Calculated properties

Calculations on trigonal TaTi₂Se₄Te₂ (P3m1) with r2SCAN+D3(BJ) (remark: doubtful: the average over energy may be far from the value at the Fermi level itself, and can even change the other way) yield a density of states within about 0.2 eV of the Fermi level of 0.687 states/eV per atom.
Calculations on triclinic nitrogen (P-1) (-0.75% uniaxial strain along [010]) with r2SCANh yield a theoretical smallest direct gap of 8.704 eV. Measurements on N2 (Pa-3) find an optical gap of 8.5 eV (film, 6 K, VUV absorption).
With r2SCAN, we obtain for tetragonal rubidium oxide (I4₁/amd) a density of 3.671 g/cm³, a mean distance to the nearest neighbour of 2.748 Å, a lattice constant a of 9.279 Å, a lattice constant c of 3.928 Å and a mean distance from the Rb site to its 2 nearest neighbours of 2.748 Å. Measurements on Rb2O (cubic, Fm-3m) find a density of 4 g/cm³ (298 K).
Calculations on rhombohedral In₃ScO₆ (R-3) (on the lattice of Y3ScO6) with DD-r2SCANH yield a theoretical band gap of 3.36 eV.
With r2SCAN, we obtain for Na2MnI6 (Fm-3m) a volume of 38.0 Å³/atom.
With r2SCAN, we obtain for tetragonal Rh₂CoGe (I4/mmm) (remark: doubtful: it relaxed to a cell whose proportions differ from the given one's by over 8%) a density of states within about 0.2 eV of the Fermi level of 0.358 states/eV per atom, a mean Fermi velocity of 4.285 10⁵ m/s, a spin polarisation near the Fermi level of -10.94 %, a shear modulus (Hill average) of 72.75 GPa, a Young's modulus (Hill average) of 196.6 GPa and an elastic constant C11 of 321.9 GPa.
Calculations on tetragonal K₅AgO₂Se (P4/mmm) (on the lattice of K5AgO2Po) with PBEsol yield an electron effective mass of 0.49 m_e.
With SevenNet-l3i5 (machine-learned potential), we obtain for orthorhombic Cd₃Cu₂O₅ (Immm) a volume of 12.2 Å³/atom.
With optB86b-vdW, we obtain for cubic Cr₂Ir (Fd-3m) (+1% biaxial strain in the (001) plane, other dimensions held) a density of states within about 0.2 eV of the Fermi level of 0.799 states/eV per atom.
Calculations on tetragonal YRh₂P₂ (P4/nmm) (+2% uniaxial strain along [001]) with EV93 yield a density of states within about 0.2 eV of the Fermi level of 0.476 states/eV per atom.
Calculations on Cd4SSeTe2 (Amm2) with PBEsol yield a volume of 30.2 Å³/atom.
With r2SCAN, we obtain for rhombohedral Pb₆CdSTe₆ (R3m) an electron effective mass of 0.18 m_e.